DFT results

B2 Pb1 S3 Se1 in C2, No. 5 | CAM-B3LYP | theoretical energy band gap 5.5 eV
GaVO4 in Fd-3m | r2SCAN+D3(BJ)-ATM | theoretical energy band gap 3.5 eV
Al1 Ga2 N2 P1 in Imm2, No. 44, under biaxial strain of +1% in the (100) plane | TASK | theoretical energy band gap 0.9 eV
Cd1 O6 Zn5 in P31m, No. 157, in the unit cell of MgZn5O6 | DD-RSH-CAM | theoretical energy band gap 3.5 eV
Ca1 O2 in C2/c, No. 15, (001) biaxial strain, ε_∥ = -4.5%, ε_⊥ = 0 | r2SCANh | theoretical energy band gap 4.8 eV
HfMoSn2S8 in C2/m, +1.5% biaxial strain in the (010) plane | r2SCAN meta-GGA | theoretical energy band gap 0.0 eV
K3 Sb1 Te3 in R3m, No. 160 | HSE06 hybrid DFT | theoretical energy band gap 1.6 eV
wolframite-type GaTaO4, under biaxial strain of -1.2% in the (001) plane | B3LYP | theoretical energy band gap 5.4 eV; vs measured: unstrained GaTaO4 (P2/c): band gap = 4.61 eV (powder, diffuse reflectance)
Cd1 In2 N4 Si1 in I-42m, No. 121 | DSH | theoretical energy band gap 1.8 eV
Ag, +1% [110] uniaxial strain | TASK | theoretical energy band gap 0.0 eV; vs measured: unstrained Ag (Fm-3m): band gap = 0 eV (a metal, no gap)
purple plague (AuAl2) in Fm-3m, +2.4% biaxial strain in the (001) plane, other dimensions held | MN12-SX | theoretical energy band gap 0.0 eV; vs measured: unstrained AuAl2 (Fm-3m): band gap = 0 eV (a metal, no gap)
Al1 As1 S1 Zn1 in R3m, No. 160, under biaxial strain of -1.2% in the (0001) plane | HSE06 hybrid DFT | theoretical energy band gap 2.3 eV
C1 Si5 in P3m1, No. 156 | HSE06 hybrid DFT | theoretical energy band gap 0.0 eV
In1 N4 Sc3 in Pm-3m, No. 221 | HSE06 hybrid DFT | theoretical energy band gap 1.4 eV
Bi4 O4 Se1 Te1 in Cmmm, No. 65 | rMS-RPBEl | theoretical energy band gap 0.2 eV
Cd1 Pb3 S2 Se2 in R3m, No. 160, shear strain of +2.4% between the [11-20] and [1-100] directions | DD-r2SCANH | theoretical energy band gap 1.1 eV
Cu1 Ir3 in Cmmm, No. 65 | PBEsol+SOC | theoretical energy band gap 0.0 eV
Ag1 Cl3 Mg1 in R-3, No. 148 | r2SCAN0 | theoretical energy band gap 5.6 eV
Au2 Br3 I1 Li6 in C2, No. 5 | DD-r2SCANH | theoretical energy band gap 3.5 eV
Ca2 P1 Si1 Sn2 in P4mm, No. 99, in the unit cell of Ca2Sn2AsP | DFT-LDA | theoretical energy band gap 0.0 eV
Ge1 Sn1 in Pmna, No. 53 | HSE06 hybrid DFT | theoretical energy band gap 0.0 eV
Ca3 Rh1 Sr1 in Pm-3m, No. 221 | LDA+SOC | theoretical energy band gap 0.0 eV
BiAlPAs in P-4m2, on the lattice of TlAlPAs | r2SCAN meta-GGA | theoretical energy band gap 0.0 eV
La3 Na3 S3 Se1 Te2 in Cm, No. 8 | r2SCAN+SOC | theoretical energy band gap 2.1 eV